Formula, Space group, Case, Method, Remark, Ionization energy [eV], measured
orthorhombic Ba₂HgSbBi (100) surface, "Cmc2₁, no. 36", film 9.8 angstroms in thickness, HSE06 hybrid DFT, -, 3.92, -
orthorhombic Cd₃Se₂Te (010) surface, "Imm2, no. 44", film 19.8 angstroms in thickness, HSE06 hybrid DFT, -, 5.85, -
tetragonal Cs₂MgI₄ (100) surface, "I4/mmm, no. 139", film 14.5 angstroms in thickness, TASK, -, 5.37, -
TeSe₂, -, "S atom occupying a Se lattice site (SSe) in a sheet, 1-in-24 replacement", r2SCAN meta-GGA, -, 5.46, -
monoclinic SnGeS₂Se₂, "P2₁/m, no. 11", "nanosheet, 2 ML", rVV10, -, 6.00, -
orthorhombic InBr₂ (indium dibromide), "Pnna, no. 52", "(001)-oriented surface, film 10.3 angstroms in thickness", HSE06 hybrid DFT, -, 7.16, -
In4AlN5, I-4m2, "(100) surface, 5.1 Å film", HSE06 hybrid DFT, "doubtful: the cells may differ in a second way, such as a distortion that only some of them made, so their differences needn't come from the stated change", 5.55, -
Sc2TiO5, Cmcm, "(001) surface, 5.0 Å film", r2SCAN meta-GGA, -, 5.16, -
monoclinic Pd₃Zn₂O₈ (100) surface, "C2/m, no. 12", film 9.4 angstroms in thickness, r2SCAN meta-GGA, -, 7.09, -
orthorhombic CaTiN₂ (100) surface, "Pmmn, no. 59", film 9.0 angstroms in thickness, r2SCAN meta-GGA, -, 3.81, -
trigonal ordered ZrSe₀.₅Te₁.₅, "P-3m1, no. 164", "nanosheet, 2 ML", HISS, -, 5.27, -
Sb6S2Se2Te5, C2/m, "sheet, 1 layer", DFT-LDA, -, 5.28, -
orthorhombic CsBr₃ (cesium tribromide), "Pnma, no. 62", "(010)-oriented surface, film 6.5 angstroms in thickness", r2SCAN meta-GGA, -, 6.37, -
monoclinic InTeS (001) surface, "P2₁/c, no. 14", film 13.2 angstroms in thickness, HSE06 hybrid DFT, -, 5.80, -
orthorhombic UO₃ (uranium trioxide), "P2₁2₁2₁, no. 19", "(100)-oriented surface, film 10.4 angstroms in thickness", HISS, -, 8.59, -
orthorhombic LiCaSb (001) surface, "Pnma, no. 62", film 8.2 angstroms in thickness, HSE06 hybrid DFT, -, 3.13, -
tetragonal Mg₂AgGaS₄ (100) surface, "I-42m, no. 121", film 14.2 angstroms in thickness, TASK, -, 6.62, -
Na₂Li₂PbSb₂, -, "slab cut parallel to the (10-11) plane, film thickness ~8 Å, plane indexed on the ordered lattice", HSE06 hybrid DFT, -, 3.89, -
tetragonal TaVO₅ (100) surface, "P4/n, no. 85", film 6.8 angstroms in thickness, GGA-PBEsol, -, 7.51, -
alpha-sodium antimony disulfide (001) surface, -, film 5.7 angstroms in thickness, HSEsol, -, 5.55, -
NdTeCl, P4/nmm, "(001) surface, 8.0 Å film", HSE06 hybrid DFT, -, 6.42, -
orthorhombic ordered Hg₀.₅Zn₀.₅S (010) surface, "Pmn2₁, no. 31", film 8.0 angstroms in thickness, r2SCAN meta-GGA, -, 5.96, -
monoclinic PbTiO₃ (lead titanate), "C2/m, no. 12", "(010)-oriented surface, film 3.8 angstroms in thickness", r2SCAN+rVV10, -, 5.80, PbTiO3 (P4mm): ionisation energy 6.9 eV (valence band maximum relative to vacuum)
cubic YFeF₆ (001) surface, "Fm-3m, no. 225", film 12.3 angstroms in thickness, HISS, -, 10.45, -
monoclinic InSeO₃F (010) surface, "P2₁/m, no. 11", film 10.2 angstroms in thickness, r2SCAN+rVV10, -, 7.27, -
HfNAt, -, "P atom occupying a N lattice site (PN) in a sheet, 1-in-8 replacement", r2SCAN+D3(BJ), doubtful, 5.19, -
TeAsCl, -, nanosheet, N12, doubtful, 5.08, -
monoclinic Pd₂Te₂SeS (100) surface, "P2₁, no. 4", film 6.1 angstroms in thickness, DFT-LDA, -, 5.23, -
rhombohedral NaLuSe₂ (11-20) surface, "R-3m, no. 166", film 4.0 angstroms in thickness, GGA-PBEsol, -, 5.63, -
TiSe₂ (titanium diselenide), -, nanosheet, HSE06 hybrid DFT, -, 5.36, -
tetragonal BaHAt (100) surface, "P4/nmm, no. 129", film 7.1 angstroms in thickness, mBEEF, -, 5.02, -
anatase TiO2, I41/amd, "(101) surface, 14.0 Å film", DFT-LDA, -, 7.73, "ionisation energy 8.07 eV ((101) face, photoelectron spectroscopy)"